First-principles data

AgGeTaO5 [C2/c] by r2SCAN meta-GGA => E_form -2.07 eV atom⁻¹
LaYBi2O4Se2 [Amm2] by MVS => calculated E_gap 2.19 eV
InAl4P3As2 [Imm2], -3.6% biaxial strain in the (001) plane by SevenNet-l3i5 (machine-learned potential) (remark: without LO-TO splitting) => top zone-centre optical mode 440 cm⁻¹
CaFe2Al3 [P4/mmm] by r2SCAN+SOC => magnetic moment per atom 0.75 μB/atom
NbAu3 [P4/mmm] by r2SCAN+rVV10 => E_form -0.14 eV atom⁻¹
TiW [Fd-3m] by DFT-LDA => density of electronic states g(E) within roughly 0.2 eV on either side of the Fermi level 1.493 states/eV per atom, mean magnitude of the group velocity on the Fermi surface 4.230 10⁵ m/s
Zn4CdS3Te2 [P1] by DFT (PBEsol) => effective mass of electrons 0.12 m0
SrPdO3 [P63mc] by DD-PBE0 => calculated E_gap 3.66 eV
famatinite Cu3SbS4 [I-42m], [100] axis strained uniaxially by +2% by r2SCAN+D3(BJ)+SOC => volume 19.1 Å^3/atom; vs lab value: unstrained Cu3SbS4 (I-42m): volume = 19.55 Å³/atom (diffraction)
CdEr3N [Pm-3m] by HISS => volume 21.7 Å^3/atom
Ni2AgAl3 [Cmmm] by DFT (PBEsol) => density of electronic states g(E) within roughly 0.2 eV on either side of the Fermi level 0.305 states/eV per atom, G_Hill 56.56 GPa, Young's modulus (Voigt–Reuss–Hill average) 150.9 GPa, Poisson's ratio (Voigt–Reuss–Hill average) 0.334, longitudinal sound velocity v_l (polycrystalline) 5.913 km s⁻¹, transverse wave speed c_T in a polycrystalline solid 2.953 km s⁻¹
Zn2SnO4 [I-42m] by r2SCAN meta-GGA => volume 14.2 Å^3/atom